Simulation summary

Sr₂SnS₃Se (Ama2, no. 40) was studied in HSE06 hybrid DFT, where its unit-cell edge length a equals 10.05 Å, its b equals 10.64 Å, its c equals 7.463 Å, its theoretical density equals 3.904 g/cm³ and its mean nearest-neighbor separation equals 2.594 Å.
AgZnCl₃ (Cmc2₁, no. 36) was studied in PET-MAD-S 1.6+D3(BJ) (machine-learned potential) (remark: without LO-TO splitting), where its highest optical phonon frequency at Γ equals 315 cm-1.
Within DFT-LDA, In2GaAlSe4 (C2) is found to have an average volume per atom of 26.0 Å^3/atom.
In₂B₃N₂Sb₃ (Imm2, no. 44) was studied in DFT-LDA (remark: doubtful), where its DOS near E_F (about ±0.2 eV) equals 0.299 states/eV per atom.
ordered Ga₀.₄Al₀.₆P (R3m, no. 160) (at a pressure of 4 GPa) was studied in MACE-MPA-0 (machine-learned potential), where its average volume per atom equals 19.9 Å^3/atom.
CaCu2 (Imma) was studied in PET-OMat-S (machine-learned potential), where its bulk modulus K equals 57 GPa.
HfNiBi (F-43m, no. 216) ((110) in-plane biaxial strain of +1.5%) was studied in HSE06 hybrid DFT, where its DOS near E_F (about ±0.2 eV) equals 0.444 states/eV per atom, its average electron speed at the Fermi level equals 6.365 10⁵ m/s, its elastic strain energy equals 4.191 meV per atom and its average in-plane stress (tensile positive) equals 2.364 GPa.
Within DFT (PBEsol), Cd₄SSeTe₂ (P-42m, no. 111) is found to have a directionally averaged hole effective mass (harmonic mean) of 0.136 m0, a polycrystalline shear modulus in the Voigt-Reuss-Hill approximation of 14.73 GPa, a Young's modulus E in the Hill approximation of 40.09 GPa, an elastic stiffness constant C11 of 60.44 GPa and an elastic stiffness constant C12 of 42.33 GPa.
Within vdW-DF3-opt1, TiMoPtAl (Pmmm, no. 47) (remark: doubtful: it includes the strain energy of another functional's geometry) is found to have a formation energy of -0.65 eV atom⁻¹.
Within optB88-vdW, D03 Fe₃Ge (uniaxial strain ε = +1.2% along [111]) is found to have a magnetic moment per atom of 1.29 μB per atom. Experiment gives unstrained Fe3Ge (Fm-3m) a saturation moment per atom of 1.323 μB (saturation magnetisation).
SnO (P2₁3, no. 198) was studied in DFT (PBEsol), where its average volume per atom equals 17.5 Å^3/atom. Measurements on SnO (P4/nmm) find a volume of 17.46 Å³/atom (diffraction).
Within CAM-B3LYP, Cs3KRb2Au3I3 (Cm) is found to have a computed band gap of 6.08 eV.
Within r2SCAN+SOC, V₃Mo₂ (R-3m, no. 166) is found to have an average volume per atom of 14.1 Å^3/atom.
Zr₃STe₅ (P3m1, no. 156) was studied in r2SCAN+rVV10, where its unit-cell edge length a equals 3.932 Å, its c equals 19.88 Å, its theoretical density equals 5.888 g/cm³ and its mean nearest-neighbor separation equals 2.829 Å.
RhIn₂ (Cmc2₁, no. 36) (uniaxial strain ε = +1.5% along [001]) was studied in r2SCAN meta-GGA, where its average volume per atom equals 22.2 Å^3/atom.
Within DFT (PBEsol), BaSrWMoO8 (I-4) is found to have a formation energy of -2.65 eV atom⁻¹.
Within DFT (PBEsol), AgO (P4₂/mmc, no. 131) is found to have a DOS near E_F (about ±0.2 eV) of 0.432 states/eV per atom, an average electron speed at the Fermi level of 3.692 10⁵ m/s, a polycrystalline shear modulus in the Voigt-Reuss-Hill approximation of 9.91 GPa, a Young's modulus E in the Hill approximation of 28.94 GPa, an elastic stiffness constant C11 of 142.4 GPa and an elastic stiffness constant C12 of 86.00 GPa.
NiAl₂ (I4/mcm, no. 140) was studied in DFT (PBEsol), where its DOS near E_F (about ±0.2 eV) equals 0.399 states/eV per atom, its directionally averaged bare plasma frequency equals 7.020 eV, its intraband plasma frequency ω_p (E ∥ ab) equals 7.678 eV, its free-carrier plasma energy in the c direction equals 5.471 eV, its ρ_0λ averaged over transport directions equals 8.459 10⁻¹⁶ Ω m² and its product of resistivity and electron mean free path in the ab plane equals 7.209 10⁻¹⁶ Ω m².
Within DFT (PBEsol), Ir3Ga2Al (P4/mmm) (remark: without LO-TO splitting) is found to have a highest optical phonon frequency at Γ of 378 cm-1.
CdTe (uniaxial strain ε = +0.5% along [111]) was studied in PET-MAD-S 1.6 (machine-learned potential), where its average volume per atom equals 35.2 Å^3/atom. Experimentally, unstrained CdTe (F-43m) has a volume of 34.01 Å³/atom (diffraction).
LiRhIn₂ (Fm-3m, no. 225) was studied in DFT (PBEsol) (remark: without LO-TO splitting), where its highest optical phonon frequency at Γ equals 341 cm-1.
Within rVV10, ordered TiS₁.₅Te₀.₅ (P3m1, no. 156) is found to have an elastic stiffness constant C33 of 44.21 GPa, an elastic stiffness constant C44 of 4.81 GPa and an isotropic Poisson ratio (VRH) of 0.308.
Within DFT (PBEsol), RbRaF₆ (Pm-3, no. 200) (uniaxial strain ε = -1% along [001]) is found to have a lowest q = 0 optical phonon frequency ν_opt (minus sign if imaginary) of 67.41 cm-1.
orthorhombic NiSi (Pnma, no. 62) (uniaxial strain ε = +2.25% along [010]) was studied in DFT (PBEsol), where its DOS near E_F (about ±0.2 eV) equals 0.246 states/eV per atom, its elastic strain energy equals 2.464 meV per atom and its tension-positive uniaxial stress equals 3.074 GPa.